Calculated properties

When LaFeSi3 (I4mm, #107) (-3% uniaxial strain along [110]) is calculated with r2SCAN, the density of states within about 0.2 eV of the Fermi energy is 0.434 states/eV per atom, the E_strain is 9.239 meV atom⁻¹ and the uniaxial tensile stress (negative in compression) is -6.025 GPa.
When Ga4BP5 (R3m, #160) (at 3 GPa) is calculated with r2SCAN+D3(BJ), the mean atomic volume is 18 Å^3/atom.
As measured, Ca3WO6 (P21/c) at ambient pressure has a band gap of 3.6 eV (powder, diffuse reflectance). We ran r2SCAN on Ca3WO6 (P21/c) (at 4.5 GPa) and found that its calculated E_gap is 3.6 eV.
We ran SevenNet-l3i5 (machine-learned potential) on PuAl2 (P6/mmm, #191) (remark: not the ground state) and found that its VRH shear modulus G is 96.99 GPa, its Hill Young's modulus EH is 251.4 GPa, its elastic stiffness coefficient c11 is 351.0 GPa, its elastic stiffness coefficient c12 is 151.4 GPa, its elastic stiffness coefficient c13 is 131.5 GPa and its elastic stiffness coefficient c33 is 323.5 GPa.